Computed values

GeO2 (Pnma) by PBE (remark: without LO-TO splitting) => highest zone-center phonon 874 cm⁻¹; vs experimental value: GeO2 (rutile, P42/mnm): highest zone-centre phonon = 870 cm⁻¹ (B2g Raman)
Sr3ZrTi2O9 (P-3m1) by PBE => hole mass (harmonic mean over directions) 1.205 m_e
ψ-Au3In2, uniaxially strained by +1% along [11-20] by PET-OMat-S (machine-learned potential) => volume 22.0 Å³ per atom
rock-salt lanthanum arsenide, P = 2 GPa by PBE => volume 28.9 Å³ per atom; vs experimental value: LaAs (Fm-3m) at ambient pressure: volume = 28.72 Å³/atom (diffraction)
hexagonal gallium(III) nitride, -0.75% isotropic strain within the (0001) plane by r²SCAN+D3(BJ)-ATM (remark: without LO-TO splitting) => highest zone-center phonon 709 cm⁻¹; vs experimental value: unstrained GaN (P63mc): highest zone-centre phonon = 692 cm⁻¹ (300 K, inelastic x-ray scattering)
ordered GaP0.25As0.75 (#160), uniaxially strained by -1.5% along [0001] by PW91 => hole mass (harmonic mean over directions) 0.098 m_e
griceite (lithium fluoride), P = 2.5 GPa by rSCAN => calculated smallest direct gap 10.97 eV; vs experimental value: LiF (NaCl structure, Fm-3m) at ambient pressure: band gap = 13.6 eV
Ga4PAs2Sb (Pm), -1% biaxial strain in the (100) plane by GFN1-xTB (tight binding) => volume 24.5 Å³ per atom
GeSiCSn (#156) by PBEsol => formation energy 0.41 eV per atom
FePd2Ni3 (#99), cell parameters taken from FeCo2Ni3 by vdW-DF => density of states within about 0.2 eV of the Fermi level 1.172 states/eV per atom, spin polarisation near the Fermi level -62.01 %, largest spin moment on one atom 2.581 μB
GeHfO3 (#221) by vdW-DF-cx => shear modulus (Hill average) 80.19 GPa, Young's modulus (Hill average) 209.5 GPa, elastic constant C11 373.1 GPa, elastic constant C12 83.71 GPa, elastic constant C44 52.82 GPa
Ag3Cu3Sn2 (#6), uniaxial ε_[010] = +1.5%, ε_⊥ = 0 by LDA => mean distance to the nearest neighbour 2.718 Å, shortest distance from Sn to its first shell of neighbours 2.707 Å, longest distance from Sn to its first shell of neighbours 3.001 Å
Ga4TeSeS2, 2D slab by GLLB-SC => hole mass (harmonic mean over directions) 0.236 m_e
SrMn2As2 (#164), antiferromagnetic order between adjacent (11-20) planes by PBEsol => largest spin moment on one atom 3.579 μB; vs experimental value: SrMn2As2 (trigonal CaAl2Si2-type, P-3m1): ordered moment = 3.6 μB (for Mn, neutron diffraction)
NbSi3C4 (#156) by GFN1-xTB (tight binding) => volume 11.9 Å³ per atom
LiCd2 (#191), cell parameters taken from LiAg2 by PBEsol => mean distance to the nearest neighbour 2.694 Å, mean distance from the Cd site to its 11 nearest neighbours 2.865 Å